DFT results

compound; space group; system; method; remark; V/N [Å3/atom]; expt.
TaSi2; Cmcm, orthorhombic; -; PET-MAD-S 1.6 (machine-learned potential); -; 14.7; TaSi2 (P6422): volume = 14.47 Å³/atom (diffraction)
beta-NbPt3; -; at 15 GPa; SG4; -; 14.6; NbPt3 (P21/m) at ambient pressure: volume = 15.35 Å³/atom (diffraction)
TiAu2; I4/mmm, tetragonal; +0.75% biaxial strain in the (110) plane; r²SCAN; -; 17.1; unstrained TiAu2 (I4/mmm): volume = 16.74 Å³/atom (diffraction)
MnNi2; P21/m, monoclinic; -3% uniaxial strain along [100]; MEAM (force field); -; 11.3; -
Ge3Sn6C; R3m; -; PBEsol; -; 27.2; -
alpha-BaCu2Se2; -; +1.2% biaxial strain in the (001) plane; MACE-MPA-0 (machine-learned potential); -; 22.8; unstrained BaCu2Se2 (Pnma): volume = 21.75 Å³/atom (diffraction)
In2Tl2Al3P7; R3m, rhombohedral; -; PBEsol; -; 23.6; -
C16F8I2; P21/c; at 4 GPa; rVV10; -; 12.7; C16F8I2 (P21/c) at ambient pressure: volume = 15.33 Å³/atom (123 K, diffraction)
Al2GeTe; I-42d, tetragonal; at 4 GPa; PET-OMAD-S (machine-learned potential); -; 24.8; -
SnHf2S2Se4; P3m1, trigonal; -; r2SCAN+rVV10; -; 24.5; -
Li2AgF3; P-3m1; at 6 GPa; LAK; -; 9.5; -
Nb2Mn; I4/mmm, tetragonal; -; AM05; -; 15.1; -
W2CoAl3; R-3m; -; EAM (force field); doubtful: it relaxed to a cell whose proportions differ from the given one's by over 8%; 15.3; -
Al3BN3P; Cm, monoclinic; -; mBEEF; -; 11.2; -
HfTa2C; Cmmm; -; PET-MAD-S 1.6 (machine-learned potential); -; 16.0; -
Pt5Zn; P4/mmm, tetragonal; -; PBEsol; -; 14.7; -